DFT results

AcInOS2 [P4/nmm] was studied in SCAN+rVV10 (remark: doubtful: it includes the strain energy of another functional's geometry), where its enthalpy of formation equals -2.14 eV atom⁻¹.
InSbS₃Se [P1, triclinic] was studied in hybrid DFT (HSE06), where its atomic volume equals 30.5 Å3/atom.
ZnAs₂ [Pa3̄, cubic] was studied in DFT (PBEsol), where its theoretical Eg equals 0.00 eV. When ZnAs2 (monoclinic, P21/c) is measured, the band gap is 1.05 eV (exciton optical spectroscopy).
Within DFT (PBEsol), AgPd₄Sn [F4̄3m, cubic] is found to have a bulk modulus B0 of 146 GPa.
Within r2SCAN+D3(BJ), LaFCl₂ [P6₃/mmc, hexagonal] (-1.6% biaxial strain in the (0001) plane) (remark: doubtful: two programs disagree under rev-vdW-DF2) is found to have a theoretical direct band gap of 4.932 eV.
CdY [Pm3̄m, cubic] was studied in DFT (r2SCAN), where its c44 equals 48.22 GPa, its νH equals 0.279, its isotropic aggregate VP equals 4.043 km s⁻¹, its vt (polycrystal) equals 2.238 km s⁻¹ and its θD^el equals 250.6 K.
Within DFT (r2SCAN), Ba3Ti2O7 [Imm2] (-2% biaxial strain in the (010) plane) is found to have a distance from Ba to its farthest first-shell neighbor of 2.843 Å and a strain along the (010) plane normal of 1.508 %.
Within GW (G0W0 from HSE06), PbSiO4 [F-43m] is found to have a theoretical Eg of 4.49 eV.
Within DFT (r2SCAN), ZrFeRhTl [F4̄3m, cubic] is found to have an enthalpy of formation of -0.08 eV atom⁻¹.
Ti₂CuAl₂ [R3m, rhombohedral] was studied in SevenNet-0 (machine-learned potential), where its enthalpy of formation equals -0.12 eV atom⁻¹.
Within BLYP, Ba₂FeTaO₆ [P4/mmm, tetragonal] (+0.8% biaxial strain in the (001) plane) (remark: not the ground state) is found to have a magnetic moment per atom of 0.43 μB per atom.
Within HSE06+D3(BJ), C₆H₉N₃S₂ [P2₁, monoclinic] (+3% biaxial strain in the (001) plane, other dimensions held) (remark: doubtful: the cell isn't fully relaxed) is found to have an average electron effective mass of 1.79 m_e.
Within DFT (r2SCAN), FeCo₃Ni₃ [P6₃/m, hexagonal] (-3.6% biaxial strain in the (0001) plane, other dimensions held) is found to have a magnetic moment per atom of 1.40 μB per atom.
Within DFT (r2SCAN), VMoNi₈ [P4/m, tetragonal] (-1.6% uniaxial strain along [100]) is found to have a theoretical Eg of 0.00 eV.
Cd₇HgSeTe₇ [Pmm2, orthorhombic] was studied in hybrid DFT (HSE06), where its crystallographic density Dx equals 5.876 g/cm^3, its mean nearest-neighbour distance equals 2.798 Å, its a-axis length equals 4.613 Å, its cell length b equals 9.226 Å, its c lattice constant equals 13.01 Å and its mean bond length between the Hg site and its 4 nearest neighbours equals 2.795 Å.
Within DFT (r2SCAN), chalcopyrite MgSiP₂ (+1% uniaxial strain along [100], other dimensions held) is found to have an average electron effective mass of 0.35 m_e.
Within RPA@r2SCAN, VCuGa2 [P4/mmm] (remark: doubtful: it includes the strain energy of another functional's geometry) is found to have an enthalpy of formation of -0.22 eV atom⁻¹.
Within rVV10, Sb₄SeS₂ [R3̄m, rhombohedral] is found to have a VRH shear modulus G of 21.30 GPa, a Young's modulus (Voigt–Reuss–Hill average) of 54.37 GPa, a c11 of 85.03 GPa, a c12 of 31.15 GPa, a c13 of 27.96 GPa and a c33 of 42.82 GPa.
Within DFT (r2SCAN), Ca₄HgSn₂ [R3̄m, rhombohedral] is found to have an enthalpy of formation of -0.74 eV atom⁻¹.
Within DFT (PBEsol), Pb₃Sn₃SSe₅ [P3m1, trigonal] is found to have an atomic volume of 26.9 Å3/atom.
Within DFT (PBEsol), Sc₂MnZn [Cmmm, orthorhombic] (spins parallel) is found to have a magnetic moment per atom of 0.39 μB per atom.
Cr₂Mo₅ [C2/m, monoclinic] was studied in MACE-MPA-0 (machine-learned potential) (remark: without LO-TO splitting), where its ω_max(Γ) equals 252 1/cm.
CSe₂ [P4₂/mnm, tetragonal] (at 4.5 GPa) was studied in r2SCAN+rVV10, where its atomic volume equals 22.5 Å3/atom.
Within PET-MAD-S 1.6 (machine-learned potential), Cd₂HfZrN₄ [P2/m, monoclinic] is found to have an atomic volume of 12.6 Å3/atom.
Within hybrid DFT (HSE06), ordered Sn₀.₂Si₀.₈ [Imm2, orthorhombic] (remark: doubtful: it includes the strain energy of another functional's geometry) is found to have an enthalpy of formation of 0.10 eV atom⁻¹.
TaMoMn [Imma, orthorhombic] was studied in SevenNet-l3i5 (machine-learned potential), where its bulk modulus B0 equals 210 GPa.
PbMn₂Cl₆ [P3̄1m, trigonal] (+2% uniaxial strain along [0001]) was studied in DFT (PBEsol), where its average electron effective mass equals 1.16 m_e.
Ba₂MnP₂O₈ [C2/m, monoclinic] (-1.6% biaxial strain in the (001) plane) was studied in hybrid DFT (HSE06) (remark: doubtful), where its orientationally averaged effective hole mass (harmonic average) equals 1.792 m_e.
SiO2 [P6222] was studied in DFT (PBEsol), where its lowest zone-center optical phonon frequency (negative if imaginary) equals -64.22 1/cm, its one-third of the trace of the high-frequency dielectric tensor equals 2.382, its long-wavelength refractive index n∞ averaged over polarisation directions equals 1.543 and its linear birefringence (e-ray index minus o-ray index) equals 0.006. Measurements on it find a refractive index of 1.54 (high (β) quartz, at 589 nm, mean over directions, high-temperature form) and a size of the birefringence of 0.007 (β-quartz (high temperature), high-temperature phase). Measurements on SiO2 (phase not stated) find an electronic permittivity of 2.3 (from n squared).
Within SevenNet-l3i5 (machine-learned potential), PtCu₅Al₄ [P3m1, trigonal] is found to have an atomic volume of 13.8 Å3/atom.
Ti₅Nb [Amm2, orthorhombic] (-3% uniaxial strain along [001]) was studied in BLYP, where its N(E) within ~0.2 eV of EF equals 1.430 states/eV per atom.
PbVO₃ [P2₁/m, monoclinic] (spins ferromagnetic) was studied in DFT (r2SCAN), where its atomic volume equals 14.8 Å3/atom. In the lab, PbVO3 (P4mm) shows a volume of 13.45 Å³/atom (90 K, diffraction).